| Formula | Space group | Case | experiment | Theory | Remark | Theoretical band gap [eV] |
|---|---|---|---|---|---|---|
| monoclinic ordered Mg$_{0.5}$Hg$_{0.5}$Se | C2/m | - | - | BLYP | - | 0.0 |
| rhombohedral Y$_{2}$NiZnO$_{6}$ | R$\bar{3}$ | with the lattice vectors of Y$_{2}$PdZnO$_{6}$ | - | DD-RSH-CAM | - | 3.1 |
| hexagonal K$_{4}$Na$_{2}$SbBi | P$\bar{6}$m2 | under uniaxial strain of -3.6% in the [1$\bar{1}$00] direction | - | PBE0 | - | 1.2 |
| tetragonal PdFeCl$_{4}$ | I$\bar{4}$ | ↑↓↑↓ spin order | - | HSE | - | 1.9 |
| monoclinic Si$_{2}$H$_{7}$NS | Cc | ε$_{biax}$ = +1.5% in the (001) plane | - | DD-r2SCANH | - | 5.3 |
| TaW3S5Se3 | Cm | +2% biaxial strain in the (100) plane | - | GFN1-xTB (tight binding) | - | 0.0 |
| monoclinic C$_{2}$H$_{9}$N$_{4}$O$_{4}$P | Cc | - | - | rVV10 | - | 4.8 |
| orthorhombic Ag$_{2}$O$_{3}$ | Fdd2 | biaxially strained by +2% in the (100) plane, cell otherwise fixed | - | r²SCAN | - | 0.6 |
| hexagonal Mg$_{4}$IrPtAl$_{2}$ | P$\bar{6}$m2 | ε$_{biax}$ = -1% in the (0001) plane | - | HSE | - | 0.0 |
| ilmenite-type CaSnO$_{3}$ | - | +1.5% shear deformation between [0001] and [1$\bar{1}$00] | unstrained CaSnO3 (R-3): band gap 4.4 eV (powder, optical absorption) | DD-r2SCANH | - | 6.0 |
| orthorhombic Co$_{2}$Pd$_{3}$Ni$_{3}$ | Pmmm | - | - | HISS | doubtful: the cell isn't fully relaxed | 0.0 |
| PtGe3Ni2Si3 | Amm2 | at 4 GPa | - | DFT-LDA | - | 0.0 |
| tetragonal CrCo$_{7}$ | P4/mmm | ε$_{biax}$ = +1.5% in the (001) plane | - | r²SCAN | - | 0.0 |
| tetragonal Ni$_{4}$Rh$_{5}$Zn | P4/mmm | - | - | r²SCAN | - | 0.0 |
| tetragonal Pt$_{6}$GaGe | I$\bar{4}$2m | biaxially strained by +1.6% in the (001) plane, cell otherwise fixed | - | r2SCAN+SOC | - | 0.0 |
| tetragonal Nb$_{8}$Cu | I4/mmm | - | - | HSE | - | 0.0 |